| Crystal | Space group | Case | Functional | Remark | Result | experimental value |
|---|---|---|---|---|---|---|
| Tl2MnSnS4 | No. 121 | - | r2SCAN+rVV10 | - | largest on-site spin moment 4.376 μ_B | - |
| WV3S6Te2 | No. 156 | - | HSE12s | - | largest on-site spin moment 1.486 μ_B | - |
| MnCr2Se4 | P-1 | - | r2SCAN meta-GGA | doubtful | largest on-site spin moment 4.392 μ_B | - |
| nickel(II) orthosilicate spinel | - | - | DD-r2SCANH | - | largest on-site spin moment 1.747 μ_B | Ni2SiO4 (Pnma): ordered moment = 2.03 μB (for Ni, 2 K, neutron powder diffraction) |
| Ca2MnTeO6 | No. 225 | - | rVV10+SOC | not the ground state | largest on-site spin moment 4.343 μ_B; magnitude of the largest atomic orbital magnetic moment 0.002 μ_B | - |
| KNdSe2 | No. 166 | - | r2SCAN+SOC | - | largest on-site spin moment 2.682 μ_B; magnitude of the largest atomic orbital magnetic moment 0.578 μ_B | - |
| MgMn2Se2Te | No. 44 | on the lattice of MgZn2Se2Te | vdW-DF-C09 | - | largest on-site spin moment 4.495 μ_B | - |
| gadolinium scandium oxide | No. 62 | - | HSE06 hybrid DFT | - | largest on-site spin moment 6.931 μ_B | - |
| Li3UO4 | I4/mmm | +3% uniaxial strain along [100], other dimensions held | r2SCAN meta-GGA | - | largest on-site spin moment 0.822 μ_B; strain energy E_s 6.210 meV atom⁻¹; uniaxial stress (+ tensile, − compressive) 5.997 GPa | - |
| CeAu2Cd | No. 225 | - | PBEsol+SOC | - | largest on-site spin moment 0.048 μ_B | - |
| MnAgZnIn | No. 99 | - | r2SCAN+SOC | - | largest on-site spin moment 3.712 μ_B; magnitude of the largest atomic orbital magnetic moment 0.007 μ_B | - |
| CaRuO4 | No. 88 | +1% biaxial strain in the (001) plane | r2SCAN meta-GGA | - | largest on-site spin moment 0.905 μ_B; strain energy E_s 1.380 meV atom⁻¹; mean in-plane stress σ_∥ (positive = tensile) 1.685 GPa | - |